Q: What does r2SCAN give for V8Rh [#139] (-1.2% uniaxial strain along [001])?
A: The cell parameter a is 8.957 Å, the unit-cell parameter c is 2.952 Å, the crystallographic density D_x is 7.157 g cm⁻³, the average nearest-neighbor distance ⟨d_NN⟩ is 2.553 Å, the shortest Rh–X distance (X in the first shell) is 2.602 Å and the maximum first-shell Rh–neighbour separation r_max is 2.602 Å.

Q: What does r2SCAN give for fluorite cadmium(II) fluoride [#225]?
A: The cell parameter a is 5.388 Å, the crystallographic density D_x is 6.385 g cm⁻³, the average nearest-neighbor distance ⟨d_NN⟩ is 2.333 Å and the average distance d_avg from Cd to the 8 nearest atoms is 2.333 Å.
In experiments on it, a = 5.388 Å and the density is 6.34 g/cm³ (single crystal).

Task: estimate the r2SCAN result for LuNi3Cu2 [#191].
Answer: cell parameter a 4.849 Å, unit-cell parameter c 3.918 Å, crystallographic density D_x 9.951 g cm⁻³, average nearest-neighbor distance ⟨d_NN⟩ 2.473 Å and average distance d_avg from Lu to the 18 nearest atoms 3.011 Å

Q: What does r2SCAN give for Mo3WN2 [Pmm2] (+2% uniaxial strain along [001])?
A: The cell parameter a is 2.855 Å, the unit cell dimension b is 4.178 Å, the unit-cell parameter c is 6.083 Å, the crystallographic density D_x is 11.44 g cm⁻³, the average nearest-neighbor distance ⟨d_NN⟩ is 2.118 Å and the shortest N–X distance (X in the first shell) is 2.105 Å.

Task: estimate the PBEsol result for MgY4Se7 [#8].
Answer: cell parameter a 13.00 Å, unit cell dimension b 3.920 Å, unit-cell parameter c 11.87 Å, crystallographic density D_x 5.311 g cm⁻³, average nearest-neighbor distance ⟨d_NN⟩ 2.761 Å and lattice angle β of the conventional cell 105.4 °

Q: What does r2SCAN give for ScGaAlN3 [#107] (at 2.5 GPa)?
A: The cell parameter a is 3.045 Å, the unit-cell parameter c is 12.61 Å, the crystallographic density D_x is 5.221 g cm⁻³, the average nearest-neighbor distance ⟨d_NN⟩ is 2.024 Å, the shortest Al–X distance (X in the first shell) is 1.972 Å and the maximum first-shell Al–neighbour separation r_max is 2.153 Å.

Task: estimate the HSE06 result for Zn2GeSiSb3As [#1].
Answer: cell parameter a 5.987 Å, unit cell dimension b 6.014 Å, unit-cell parameter c 7.237 Å, crystallographic density D_x 5.253 g cm⁻³ and average nearest-neighbor distance ⟨d_NN⟩ 2.498 Å

Task: estimate the r2SCAN result for BaZnGa2Al [I-4m2] (-2% uniaxial strain along [001]).
Answer: cell parameter a 4.479 Å, unit-cell parameter c 10.92 Å, crystallographic density D_x 5.593 g cm⁻³, average nearest-neighbor distance ⟨d_NN⟩ 2.796 Å, shortest Al–X distance (X in the first shell) 2.651 Å and maximum first-shell Al–neighbour separation r_max 2.651 Å

Task: estimate the r2SCAN result for potassium sulphite [#164].
Answer: cell parameter a 5.944 Å, unit-cell parameter c 6.956 Å, crystallographic density D_x 2.469 g cm⁻³, average nearest-neighbor distance ⟨d_NN⟩ 1.969 Å and average distance d_avg from S to the 3 nearest atoms 1.530 Å
As measured, it has a = 5.915, c = 6.968 Å (cell quoted from ICSD 60762).

Q: What does r2SCAN give for RbKS5 [#8]?
A: The cell parameter a is 9.147 Å, the unit cell dimension b is 8.762 Å, the unit-cell parameter c is 6.460 Å, the crystallographic density D_x is 2.170 g cm⁻³, the average nearest-neighbor distance ⟨d_NN⟩ is 2.404 Å and the lattice angle β of the conventional cell is 122.6 °.

Q: What does r2SCAN give for hexagonal-diamond germanium [#194] (+3% uniaxial strain along [1-100])?
A: The cell parameter a is 4.078 Å, the unit-cell parameter c is 6.575 Å, the crystallographic density D_x is 5.187 g cm⁻³, the average nearest-neighbor distance ⟨d_NN⟩ is 2.464 Å, the shortest Ge–X distance (X in the first shell) is 2.464 Å and the maximum first-shell Ge–neighbour separation r_max is 2.489 Å.
As measured, Ge (P63/mmc) has a = 3.986, c = 6.577 Å (nanostructure, synchrotron X-ray diffraction). As measured, unstrained Ge (cubic, Fd-3m) has a density of 5.323 g/cm³ (298 K).

Q: What does r2SCAN give for HfTiCu [P4/mmm]?
A: The cell parameter a is 3.066 Å, the unit-cell parameter c is 10.77 Å, the crystallographic density D_x is 9.511 g cm⁻³ and the average nearest-neighbor distance ⟨d_NN⟩ is 2.758 Å.